Computed values

## triclinic Sr16Y7Bi8MnO48 (space group No. 2)
r2SCANh results
calculated band gap E_g: 1.57 eV

## triclinic La7CrNb24O72 (space group No. 1)
r²SCAN results
calculated band gap E_g: 2.05 eV

## rhombohedral PbSnTe2 (space group No. 166)
evGW0 results
calculated band gap E_g: 0.68 eV

## rhombohedral Ba2BiSbO6
r²SCAN results
calculated band gap E_g: 2.34 eV

## monoclinic CdZn2Te3 (space group No. 9)
DD-RSH-CAM with spin-orbit coupling results
calculated band gap E_g: 2.08 eV

## monoclinic CaGa8Ge3Br32 (space group No. 12)
rev-vdW-DF2 results
calculated band gap E_g: 2.43 eV

## tetragonal CuIn3P2Te2 (space group No. 115)
HSE06 results
calculated band gap E_g: 0.80 eV

## orthorhombic SnGeSe2 (space group No. 26)
DD-r2SCANH with spin-orbit coupling results
calculated band gap E_g: 1.14 eV

## rhombohedral CdMo6Se8 (space group No. 148)
HSE06 results
calculated band gap E_g: 0.00 eV

## SnS3 (space group P21/m)
r2SCAN+rVV10 results
calculated band gap E_g: 0.59 eV

## PbLa4Se3 (space group I4/mmm)
r2SCAN+rVV10 results
calculated band gap E_g: 0.00 eV

## BiMg15Si8O32 (space group R-3m)
r2SCAN0 results
calculated band gap E_g: 2.91 eV

## tetragonal MgAl2GeN4 (space group No. 121)
DD-r2SCANH with spin-orbit coupling results
calculated band gap E_g: 5.63 eV

## tetragonal Ag2CdIn2S5 (space group No. 122)
r²SCAN results
calculated band gap E_g: 0.89 eV

## rhombohedral Bi2TeS2 (space group No. 160)
r2SCAN+rVV10 results
calculated band gap E_g: 0.94 eV

## tetragonal Mg8HgBe7Te16 (space group No. 82)
HSEsol results
calculated band gap E_g: 2.74 eV

## monoclinic Ba3SrRu2O9 (space group No. 15)
HSE06 results
calculated band gap E_g: 2.79 eV

## tetragonal HgCd3Te4 (space group No. 115)
r2SCAN+rVV10 results
calculated band gap E_g: 0.71 eV
experimental value: Cd0.75Hg0.25Te (alloy, F-43m): optical gap 1.03 eV (film, electrodeposited, annealed at 300 C, optical absorption)

## monoclinic lanthanum nickel manganite (space group No. 14)
r2SCAN+U results
calculated band gap E_g: 1.79 eV
experimental value: band gap 1.42 eV (monoclinic B-site ordered double perovskite, ceramic, UV-visible absorption)

## LiUNbO6 (space group P21/c)
HSE06 results
calculated band gap E_g: 3.74 eV

## monoclinic barium hexaselenohypodiphosphate (space group No. 14)
r²SCAN results
calculated band gap E_g: 2.59 eV

## monoclinic La2MgSnO6 (space group No. 14)
r²SCAN results
calculated band gap E_g: 4.80 eV

## monoclinic V2O3(SeO4)2 (space group No. 15)
DD-r2SCANH with spin-orbit coupling results
calculated band gap E_g: 4.69 eV

## tetragonal Mg2Hg2CdSe5 (space group No. 119)
DD-r2SCANH with spin-orbit coupling results
calculated band gap E_g: 1.48 eV

## orthorhombic Ag2BiO3 (space group No. 34)
HSE06 results
calculated band gap E_g: 1.65 eV
experimental value: optical gap 1.25 eV (roughly, at an unstated temperature, by spectroscopic ellipsometry, on a polycrystal)

## zincblende magnesium telluride
HSE06 results
calculated band gap E_g: 3.33 eV
experimental value: band gap 3.4 eV (zincblende, direct, low temperature)

## monoclinic LaYO2(O2) (space group No. 11)
HSE06 results
calculated band gap E_g: 4.57 eV

## ZrS3 (space group P21/m)
HSE06+D3 results
calculated band gap E_g: 1.88 eV
experimental value: optical gap 2.2 eV (ZrSe3 type, optical absorption)

## orthorhombic CuAlTeSe (space group No. 24)
HSE06 results
calculated band gap E_g: 1.88 eV

## tetragonal Zr2TaGe2 (space group No. 127)
r2SCAN+rVV10 results
calculated band gap E_g: 0.00 eV

## tetragonal TiGeO4 (space group No. 109)
HSE06 results
calculated band gap E_g: 3.17 eV

## Y2CTe (space group P63/mmc)
r²SCAN results
calculated band gap E_g: 0.00 eV